Simulation summary

Q: What does hybrid DFT (HSE06) give for ZnMnAl₄S₈ (zinc manganese aluminum sulfide) [#81]?
A: The calculated E_gap is 3.93 eV.

Task: estimate the r2SCAN+rVV10 result for ordered ZnSe₀.₈S₀.₂ [#156].
Answer: calculated E_gap 1.92 eV
As measured, ZnSe0.8S0.2 (P63mc) has a band gap of 2.84 eV (nanostructure, UV-vis absorption edge).

Task: estimate the hybrid DFT (HSE06) result for half-Heusler NiScSb [#216].
Answer: calculated E_gap 0.39 eV
In the lab, NiScSb (F-43m) shows a band gap of 0.38 eV (Arrhenius fit of resistivity).

Q: What does hybrid DFT (HSE06) give for CaY₂O₄ (calcium yttrium oxide) [#227]?
A: The calculated E_gap is 5.81 eV.

Q: What does G0W0 with spin-orbit coupling give for ScSe₂ (scandium selenide) [#12]?
A: The calculated E_gap is 1.32 eV.

Q: What does hybrid DFT (HSE06) give for huntite-type YGa₃B₄O₁₂?
A: The calculated E_gap is 6.77 eV.

Q: What does hybrid DFT (HSE06) give for RbSr₂BiO₅ (rubidium strontium bismuth oxide) [#14]?
A: The calculated E_gap is 3.04 eV.

Task: estimate the hybrid DFT (HSE06) result for SiS [Pnma].
Answer: calculated E_gap 0.36 eV

Q: What does DFT (r2SCAN) give for Mn12Os17 [I-43m]?
A: The calculated E_gap is 0.00 eV.

Q: What does evGW0 give for TlZnGaO₄ (thallium zinc gallium oxide) [#160]?
A: The calculated E_gap is 2.27 eV.

Q: What does G0W0 with spin-orbit coupling give for SnGa₄Sb₂Se [#121]?
A: The calculated E_gap is 0.49 eV.

Task: estimate the hybrid DFT (HSE06) result for K2AsS3 [P21/c].
Answer: calculated E_gap 2.90 eV

Task: estimate the rev-vdW-DF2 result for SbTe [#164].
Answer: calculated E_gap 0.00 eV

Task: estimate the DD-r2SCANH with spin-orbit coupling result for weberite Ca₂Sb₂O₇.
Answer: calculated E_gap 5.17 eV
In the lab, it shows a band gap of 3.9 eV (weberite).

Task: estimate the DD-r2SCANH with spin-orbit coupling result for Al₄SnO₇ (aluminum tin oxide) [#31].
Answer: calculated E_gap 6.20 eV

Q: What does hybrid DFT (HSE06) give for ordered Hg₀.₂₅Cd₀.₇₅Te [#121]?
A: The calculated E_gap is 1.15 eV.
As measured, Hg0.25Cd0.75Te (alloy, F-43m) has an optical gap of 1.15 eV (film, electrodeposited as x = 0.72, annealed at 300 C with Hg loss, optical absorption).

Task: estimate the DD-r2SCANH with spin-orbit coupling result for BaCaGa4O8 [P-31m].
Answer: calculated E_gap 6.08 eV

Task: estimate the DFT (r2SCAN) result for Gd₃Ni₇B₂ (gadolinium nickel boride) [#194].
Answer: calculated E_gap 0.00 eV

Task: estimate the hybrid DFT (HSE06) result for SrSiN₂ [#14].
Answer: calculated E_gap 4.07 eV
In experiments on it, the optical gap is 4.2 eV (roughly, at an unstated temperature).

Q: What does DFT (r2SCAN) give for PtLaGeSi [#63]?
A: The calculated E_gap is 0.00 eV.

Task: estimate the hybrid DFT (HSE06) result for Cu₃ScSe₃ (copper scandium selenide) [#148].
Answer: calculated E_gap 1.78 eV

Q: What does r2SCAN+rVV10 give for Th₃C₂O [#71]?
A: The calculated E_gap is 0.00 eV.

Q: What does revTPSS give for the Nb-Ni-Bi compound Nb₄NiBi₂ [#140]?
A: The calculated E_gap is 0.00 eV.

Q: What does hybrid DFT (HSE06) give for 2H-SnS2 [P-3m1]?
A: The calculated E_gap is 2.32 eV.
In the lab, it shows a band gap of 2.28 eV (single crystal, XPS and inverse photoemission).